First-principles data

Mg3B2O6 [Pnnm, No. 58], -0.75% (010) biaxial strain | PET-MAD-S 1.6 (machine-learned potential) | atomic volume 9.2 Å³/atom [experiment: unstrained Mg3B2O6 (Pnnm): volume 9.29 Å³/atom (diffraction)]
Rb3PdVO4 [Cmcm] | PBE+U | largest local spin magnetic moment μ_spin 1.750 Bohr magnetons